Q: What does SG4 give for AlB<sub>2</sub> [P6/mmm] (+2.4% axial strain in the [11-20] direction)?
A: The volume is 8.6 Å³ per atom.

Q: What does LDA give for WZ GaAs (-1% (11-20) biaxial strain)?
A: The volume is 22.0 Å³ per atom.
In the lab, unstrained GaAs (F-43m) shows a volume of 22.59 Å³/atom (diffraction).

Q: What does LC-ωPBE give for InAl<sub>4</sub>As<sub>2</sub>Sb<sub>3</sub> [Cm]?
A: The calculated band gap is 5.56 eV.

Q: What does HSE06 give for Ca<sub>3</sub>CoO<sub>6</sub> [C2/m]?
A: The volume is 12.3 Å³ per atom.

Q: What does PBEsol give for Sn2GeSi9 [P3m1] (+1.2% uniaxial strain along [0001])?
A: The lowest optical phonon at the zone centre (negative if imaginary) is 38.30 cm⁻¹.

Task: estimate the HSE06 result for TaNbP2O10 [Amm2].
Answer: calculated band gap 4.53 eV

Q: What does r2SCAN give for Na<sub>7</sub>BiO<sub>6</sub> [R3]?
A: The lowest optical phonon at the zone centre (negative if imaginary) is 83.27 cm⁻¹, the mean electronic relative permittivity is 3.219 and the long-wavelength refractive index (mean over directions) is 1.794.

Task: estimate the PBEsol result for BAl3SbAs3 [P3m1].
Answer: elastic constant C33 174.4 GPa, elastic constant C44 29.98 GPa, Poisson's ratio (Hill average) 0.288, Vickers hardness (empirical estimate) 5.283 GPa, longitudinal speed of sound in a polycrystal 5.329 km/s and transverse speed of sound in a polycrystal 2.906 km/s

Task: estimate the HISS result for CrPt<sub>5</sub> [P-62m] (remark: not the ground state).
Answer: volume 15.1 Å³ per atom

Q: What does SevenNet-l3i5 (machine-learned potential) give for PtNi [R-3m] (-1% (11-20) biaxial strain)?
A: The volume is 13.4 Å³ per atom.

Task: estimate the HSE06 result for IrWO<sub>5</sub> [I4mm].
Answer: net magnetic moment 0.43 μB per atom

Q: What does PBEsol give for Cs<sub>2</sub>PbCl<sub>2</sub>At<sub>2</sub> [I4/mmm] (under 6 GPa pressure)?
A: The lowest optical phonon at the zone centre (negative if imaginary) is -27.43 cm⁻¹.

Task: estimate the r2SCAN result for MoWSi4 [Cmmm] (on the lattice of MoWGe4).
Answer: density of states within about 0.2 eV of the Fermi level 0.082 states/eV per atom

Q: What does r2SCAN give for GaAl<sub>3</sub>N<sub>4</sub> [R3m]?
A: The static dielectric constant is 8.4.

Q: What does PBEsol give for KNO3 [R3m] (-0.5% biaxial strain in the (10-10) plane)?
A: The mean electron effective mass is 2.62 electron masses.

Task: estimate the PBEsol result for NaRhTe<sub>2</sub> [R-3m].
Answer: volume 24.9 Å³ per atom